## Al₆CuAuHf₄ (space group C2/m, #12), +1% isotropic strain within the (001) plane
DFT-PBE results
DOS within ~0.4 eV of E_F: 0.645 states/eV per atom

## TaNb2W3 (space group P2/m)
DFT-r2SCAN results
DOS within ~0.4 eV of E_F: 0.684 states/eV per atom
relative energy E_rel (reference: Amm2 ordering): -7.964 meV/atom

## spinel V₃O₄
DFT-PBE results
remark: not the ground state; doubtful
DOS within ~0.4 eV of E_F: 0.768 states/eV per atom

## Al₈Mn₄Ti (space group I4/mmm, #139)
DFT-r2SCAN results
DOS within ~0.4 eV of E_F: 0.620 states/eV per atom

## niobium(IV) sulfide (NbS₂), ultrathin sheet
DFT-PBE results
DOS within ~0.4 eV of E_F: 0.518 states/eV per atom
highest zone-center phonon frequency of the computed cell: 392.2 cm^-1

## WAl5 (space group P6322)
DFT-PBE results
DOS within ~0.4 eV of E_F: 0.178 states/eV per atom

## Sn₃MoS₈ (space group R-3m, #166), -1.2% isotropic strain within the (11-20) plane
rev-vdW-DF2 results
remark: doubtful: differences from other cells or methods may come from unequal k-meshes, smearings or other settings
DOS within ~0.4 eV of E_F: 0.423 states/eV per atom
spin polarization near the Fermi level: 24.46 %
highest spin magnetic moment among all atomic sites: 0.971 μB

## Pb₃Ge₁₃ (space group P3m1, #156)
LAK results
DOS within ~0.4 eV of E_F: 0.127 states/eV per atom

## Ba4BiAs (space group Cmcm), +2.25% biaxial strain in the (100) plane
WC results
DOS within ~0.4 eV of E_F: 0.552 states/eV per atom
E_strain: 8.600 meV/atom
avg. in-plane stress (+ = tension): 1.480 GPa

## AlOs₃YSi (space group P6₃/mmc, #194)
LDA (VWN) results
DOS within ~0.4 eV of E_F: 0.946 states/eV per atom

## Pt2HgSe3 (space group P-3m1)
DFT-PBEsol results
DOS within ~0.4 eV of E_F: 0.177 states/eV per atom

## potassium trifluorocobaltate(II) (KCoF₃) (space group P4/mmm, #123), at 1.5 gigapascals
DFT-r2SCAN results
remark: doubtful: the run may have ended in a false, metastable or unconverged electronic or spin state
DOS within ~0.4 eV of E_F: 0.692 states/eV per atom
highest spin magnetic moment among all atomic sites: 2.729 μB
experimental value: KCoF3 (P4/mmm) at ambient pressure: ordered moment 3.33 μB (powder, for Co, neutron diffraction)

## Ge3Ta5C5Sn3 (space group P3m1)
DFT (LDA) results
DOS within ~0.4 eV of E_F: 0.546 states/eV per atom

## TaMo₂TiS₈ (space group Pmm2, #25)
DFT (LDA) results
DOS within ~0.4 eV of E_F: 0.506 states/eV per atom

## fcc cobalt metal, ferromagnetic
DFT-r2SCAN results
DOS within ~0.4 eV of E_F: 0.725 states/eV per atom
spin polarization near the Fermi level: -65.41 %
highest spin magnetic moment among all atomic sites: 1.892 μB
free-carrier plasma energy averaged over all directions: 7.943 eV
orientation-averaged ρλ product: 5.875 10⁻¹⁶ Ω m²
experimental value: Co (P63/mmc): plasma energy 3.97 eV (Drude fit by eye to infrared optical constants), product of resistivity and mean free path 12.2 10⁻¹⁶ Ω m² (film, by Fuchs' model, Fuchs-Sondheimer fit of resistivity against thickness); Co (cubic close-packed (fcc), nanocrystalline, Fm-3m): ordered moment 1.8 μB (film, 21.6 nm, for Co, 300 K, SQUID magnetometry)

## Nb3Te4 (space group P63/m)
vdW-DF results
DOS within ~0.4 eV of E_F: 0.531 states/eV per atom

## CrMo₆WN₈ (space group Pm, #6)
DFT (LDA) results
DOS within ~0.4 eV of E_F: 0.455 states/eV per atom

## Mo₃TaS₇Te (space group Cm, #8), -1.5% isotropic strain within the (100) plane
r2SCAN+D3(BJ) results
remark: doubtful
DOS within ~0.4 eV of E_F: 0.253 states/eV per atom

## orthorhombic NiTiSi, +1% isotropic strain within the (001) plane
DFT-r2SCAN results
DOS within ~0.4 eV of E_F: 0.491 states/eV per atom

## FeNi₄CuS₈ (space group F-43m, #216), ε_[111] = +1%, uniaxial
DFT-PBEsol results
DOS within ~0.4 eV of E_F: 0.584 states/eV per atom
E_strain: 0.519 meV/atom
uniaxial stress σ (positive in tension): 1.152 GPa

## Al₁₂CuIr₃ (space group Pmm2, #25), at 10 gigapascals
DFT-r2SCAN results
DOS within ~0.4 eV of E_F: 0.216 states/eV per atom

## Mo₃W₄N₇ (space group P-6m2, #187)
DFT-PBE results
DOS within ~0.4 eV of E_F: 0.552 states/eV per atom

## Zr₂Hf₅N₇ (space group C2/m, #12), +2% (010) biaxial strain, out-of-plane dimension fixed
DFT-PBE results
DOS within ~0.4 eV of E_F: 0.322 states/eV per atom
E_strain: 16.83 meV/atom
avg. in-plane stress (+ = tension): 11.29 GPa

## Ni₃Rh₄Fe₇ (space group Pm, #6), in the unit cell of Fe₇Co₄Ni₃
DFT-PBEsol results
DOS within ~0.4 eV of E_F: 1.191 states/eV per atom
spin polarization near the Fermi level: 13.89 %
highest spin magnetic moment among all atomic sites: 2.223 μB